{"compound": "tetragonal strontium titanate", "space_group": "I4/mcm, #140", "system": "Ca_Ti, site fraction 1/8", "method": "HSE06 hybrid DFT", "calculated largest Eg near the Fermi energy [eV]": 2.743, "calculated HOMO-LUMO energy gap ΔEHL [eV]": 0.000, "total magnetization of the cell [Bohr magnetons]": 2, "maximum site-projected spin moment [Bohr magnetons]": 0.346, "experiment": "undoped SrTiO3 (perovskite, I4/mcm): band gap = 3.22 eV (single crystal, 8 K, photoluminescence)"}
{"compound": "ordered ZnS0.75Te0.25", "space_group": "Amm2, #38", "system": "neutral Te_S (site 2 of 2), 32-site supercell", "method": "PBE0-1/3", "calculated largest Eg near the Fermi energy [eV]": 3.014, "calculated HOMO-LUMO energy gap ΔEHL [eV]": 3.014}
{"compound": "spinel nickel germanate", "system": "Bi_Ni, site fraction 1/8", "method": "r2SCAN meta-GGA", "calculated largest Eg near the Fermi energy [eV]": 1.763, "calculated HOMO-LUMO energy gap ΔEHL [eV]": 0.000}
{"compound": "YTlP2Se6", "space_group": "P21", "system": "neutral P-on-Se antisite (site 6 of 6), 40-atom cell", "method": "TASK", "calculated largest Eg near the Fermi energy [eV]": 2.381, "calculated HOMO-LUMO energy gap ΔEHL [eV]": 0.000}